Ba2LaNbO6 (#87) / BEEF-vdW / volume 16.6 Å³ per atom [measured: Ba2LaNbO6 (C2/m): volume = 15.61 Å³/atom (300 K, diffraction)]
K2MgSnS4 (#121) / MACE-MPA-0 (machine-learned potential) / lowest optical phonon at the zone centre (negative if imaginary) 70.83 cm⁻¹
TiTaCo2Si2 (#38), -2.4% isotropic strain within the (010) plane / DFT (PBEsol) / density of states within about 0.2 eV of the Fermi level 0.798 states/eV per atom / energy relative to the unstrained cell 5.251 meV/atom / mean in-plane stress, positive in tension -2.632 GPa
KAuS3 (#15) / DFT (PBEsol) / formation energy -0.45 eV per atom
Pb2ZnSn2S5 (R-3m) / PET-OMat-S (machine-learned potential) / formation energy -0.45 eV per atom
PtZn2Ga (#123) / DFT (PBEsol) / elastic constant C33 295.8 GPa / elastic constant C44 73.36 GPa / Drude plasma energy (mean over directions) 6.695 eV / Drude plasma energy (in the basal plane) 6.571 eV / Drude plasma energy (along c) 6.936 eV / resistivity times mean free path, ρλ (mean over directions) 11.22 10⁻¹⁶ Ω m²
Ga4AlP2Bi2Sb (#8) / PET-MAD-S 1.6 (machine-learned potential) / transverse speed of sound in a polycrystal 2.421 km/s / elastic Debye temperature 269.3 K
InGa2TeSe2 (P3m1) / HSE06+D3(BJ) / calculated smallest direct gap 0.907 eV / hole mass (harmonic mean over directions) 0.212 m_e
Sn3Sb2Se6 (#162) / LDA+SOC / density of states within about 0.4 eV of the Fermi level 0.178 states/eV per atom
α-AgGaO2 (R-3m), +1% uniaxial strain along [11-20] / DD-r²SCANH / calculated smallest direct gap 3.900 eV [measured: unstrained AgGaO2 (β, cristobalite structure, Pna21): band gap = 2.18 eV]
Sn2P2Te5 (#164) / r²SCAN+rVV10 (remark: doubtful: the gap is so narrow that the bands may be crossed or inverted) / calculated band gap 0.09 eV
In2Al2PSb3 (P-4m2) / DFT (PBEsol) / transverse speed of sound in a polycrystal 2.380 km/s / elastic Debye temperature 255.7 K
ScCo2Sn (Fm-3m), at 20 GPa / r2SCAN meta-GGA / lowest optical phonon at the zone centre (negative if imaginary) 232.8 cm⁻¹
CaSn4S5 (#71) / HSE06 hybrid DFT / calculated band gap 0.36 eV
hexagonal InFeO3, external pressure of 3 GPa / optPBE-vdW (remark: not the ground state) / density of states within about 0.2 eV of the Fermi level 0.749 states/eV per atom / spin polarisation near the Fermi level -81.20 % / largest spin moment on one atom 2.412 μB
Ta2TiCo9 (#164) / r2SCAN meta-GGA / volume 11.5 Å³ per atom